Computed values

[HSE06] LiGaO2 (Pna21, No. 33): static relative permittivity = 6.7 [expt.: static permittivity = 8.5 (for longitudinal-wave transducer element)]
[PBE0] monoclinic KLuW2O8 (remark: without LO-TO splitting): maximum zone-center phonon frequency (no LO-TO splitting) = 968 cm⁻¹
[LDA] reedmergnerite (NaSi3BO8): rigidity modulus μ of the isotropic aggregate = 47.6 GPa, effective isotropic Young modulus Y = 118 GPa, Poisson's ratio of a randomly oriented polycrystal = 0.241, second-order elastic constant C11 = 219 GPa, second-order elastic constant C12 = 14.2 GPa, second-order elastic constant C13 = 52.3 GPa
[PBE+D3] CsBa2SnS4Cl (P21/c): V/N = 30.6 Å3/atom [expt.: volume = 30.44 Å³/atom (153 K, diffraction)]